Compound	Space group	Functional	Remark	Result	expt.
chalcopyrite silver gallium telluride	-	PBE	without LO-TO splitting	highest zone-center phonon frequency 190 cm⁻¹	-
Bi2Ga4O9	Pbam	PBEsol	-	bulk modulus 94 GPa	bulk modulus 102 GPa (synchrotron powder XRD in diamond anvil cell)
Ba₂TbNbO₆	I4/m	HSEsol	of the electrons alone, at long wavelengths	refractive index 2.07; birefringence 0.0150	-
jadarite (NaLiHSiB₃O₈)	-	r2SCAN+D4	-	elastic constant C33 132 GPa; elastic constant C44 35.1 GPa; elastic constant C66 31.0 GPa	-
1T-chromium ditelluride	-	B3LYP	-	lattice constant a 3.981 Å; lattice constant c 6.437 Å	a = 3.796, c = 6.026 Å (1.6 K, neutron powder diffraction)
6H-perovskite Ba₃MgSb₂O₉	-	r2SCAN+D3	of the electrons alone, at long wavelengths	refractive index 1.92; birefringence 0.0281	-
potassium niobate (KNbO₃)	Pm3̄m	vdW-DF2	-	volume 13.6 Å³ per atom	KNbO3 (P4mm): volume 12.98 Å³/atom (diffraction)
rhombohedral antimony telluride	R3̄m	revPBE	it relaxed far from the starting structure	electronic permittivity 18.0	electronic permittivity 51 (in the basal plane)
CsCdAuS₂	Cmme	LDA	-	calculated band gap 1.88 eV	CsCdAuS2 (orthorhombic): band gap 3.06 eV
orthorhombic silicon disulfide	Ibam	PBE0	-	formation energy -0.77 eV per atom	formation enthalpy -250.6 kJ/mol (298 K)
rutile CrO2	P42/mnm	optB88-vdW	-	spin moment of Cr 1.74 μB	-
Ba₃NiSb₂O₉	P6₃mc	r2SCAN+D3	-	spin moment of Ni 1.61 μB	-